Simulation summary

HSE06 run on Cd4ZnTe5 (space group R3m) finished: calculated least direct gap = 1.52 eV, calculated band gap with spin-orbit coupling = 1.21 eV; vs measured: Cd0.8Zn0.2Te (alloy, F-43m): optical gap = 1.57 eV (300 K, transmission cut-on energy, optical transmission)
HSE06 run on La₆BO₆N₃ (space group Cmcm) finished: calculated least direct gap = 2.02 eV, calculated band gap with spin-orbit coupling = 2.02 eV
r2SCANh run on La2SnO5 (space group Pnma) finished: calculated least direct gap = 4.41 eV, calculated band gap with spin-orbit coupling = 4.39 eV, density = 6.44 g/cm³, energy above competing phases = 56 meV/atom
HSE06 run on ZnBeSi2N4 (space group I-4) finished: calculated least direct gap = 4.97 eV
HSE06 run on Ca₃UN₄ (space group I4/mmm) finished: calculated least direct gap = 2.52 eV, calculated band gap with spin-orbit coupling = 2.16 eV, density = 5.87 g/cm³, energy above competing phases = -90 meV/atom
HSE06+D3 run on orthorhombic SiS₂ finished: calculated least direct gap = 4.24 eV, density = 2.20 g/cm³, energy above competing phases = 9 meV/atom; vs measured: density = 2.02 g/cm³ (orthorhombic)
HSE06 run on CsZnP (space group P6₃/mmc) finished: calculated least direct gap = 1.41 eV
HSE06 run on NaErP₂S₆ (space group P1̄) (remark: 4f levels left out) finished: calculated least direct gap = 3.62 eV
HSE06 run on LiZn₂F₅ (space group C2/c) finished: calculated least direct gap = 6.87 eV
HSE06+D3 run on InSiTe₃ (space group P3̄1m) finished: calculated least direct gap = 1.25 eV, density = 6.01 g/cm³, energy above competing phases = -61 meV/atom
HSE06 run on CaTa₄O₁₁ (space group P6₃22) finished: calculated least direct gap = 5.25 eV, calculated band gap with spin-orbit coupling = 4.96 eV; vs measured: band gap = 4.4 eV (powder), band gap = 4.5 eV (optical transmission)
HSE06 run on Li6ZnCl8 (space group Fm-3m) finished: calculated least direct gap = 6.05 eV, density = 2.40 g/cm³, energy above competing phases = 29 meV/atom
HSE06 run on CuIn₂AsS₂ (space group Cm) finished: calculated least direct gap = 0.84 eV
r2SCAN+rVV10 run on AgHg₂InTe₄ (space group I4̄2m) finished: calculated least direct gap = 0.05 eV
r2SCAN run on cubic K2LiAlF6 (space group Fm-3m) finished: calculated least direct gap = 8.89 eV
HSE06 run on huntite-type NdAl₃(BO₃)₄ (remark: 4f levels left out) finished: calculated least direct gap = 7.25 eV, calculated band gap with spin-orbit coupling = 7.14 eV
r2SCANh run on β-Al₂TiO₅ (space group Cmcm) finished: calculated least direct gap = 4.70 eV, density = 3.75 g/cm³, energy above competing phases = 25 meV/atom; vs measured: density = 3.68 g/cm³ (theoretical full density)
r2SCAN+U run on Li₄Ni(AsO₄)₂ (space group P2₁/c) finished: calculated least direct gap = 3.70 eV
HSE06 run on InSnO₃ (space group P3̄1m) finished: calculated least direct gap = 2.50 eV, calculated band gap with spin-orbit coupling = 2.38 eV
HSE06 run on Bi2WO6 (space group Pca21) finished: calculated least direct gap = 3.37 eV, calculated band gap with spin-orbit coupling = 3.35 eV
HSE06 run on SrPb₂(BO₃)₂ (space group P3̄) finished: calculated least direct gap = 4.51 eV
HSE06 run on TlPdF₆ (space group P1̄) finished: calculated least direct gap = 2.36 eV
r2SCANh run on InCl₂ (space group Pnna) finished: calculated least direct gap = 3.77 eV, calculated band gap with spin-orbit coupling = 3.77 eV, density = 3.23 g/cm³, energy above competing phases = 35 meV/atom; vs measured: InCl2 (orthorhombic): density = 3.64 g/cm³
r2SCANh run on Mg3BN3 (space group P63/mmc) finished: calculated least direct gap = 2.51 eV, density = 2.42 g/cm³, energy above competing phases = 19 meV/atom; vs measured: density = 2.39 g/cm³ (hexagonal, Mg3BN3(I), low-pressure phase)